Computed values

formula & space group & method & volume per atom [Å³/atom] & measured \\
\hline
monoclinic Y2O3 & C2/m & HSE & 13.7 & Y2O3 (Ia-3): volume 14.89 Å³/atom (diffraction) \\
FrCsH2O2 & Cm & HSE & 20.2 & - \\
Gd3Ni3AlGa2 & Amm2 & SevenNet-0 (machine-learned potential) & 18.4 & - \\
LaSbO4 & I41/a & GGA-PBEsol & 14.1 & - \\
Ba3SrSb4O14 & Amm2 & r²SCAN & 14.7 & - \\
Ag2TeS & Cmc21 & GGA-PBEsol & 23.6 & - \\
Sr4Bi2O & I4/mmm & r²SCAN & 31.7 & - \\
Sn3Si2GeN8 & Cm & GGA-PBEsol & 11.0 & - \\
ZrPtPd4 & F-43m & GGA-PBEsol & 15.8 & - \\
SrAg2GaSn & Imm2 & r²SCAN+SOC & 23.5 & - \\
Sc4ZrRh & C2/m & r²SCAN & 21.7 & - \\
Ni7Al3 & C2/m & MACE-MPA-0 (machine-learned potential) & 11.4 & - \\
SrVZnF6 & P312 & HSE & 14.7 & - \\
β-ZrMo2O8 & - & HSE & 13.1 & volume 13.00 Å³/atom (diffraction) \\
Cu8SiGe & P4/m & r²SCAN & 11.9 & - \\
La3GaO & C2/m & MACE-MPA-0 (machine-learned potential) & 29.4 & - \\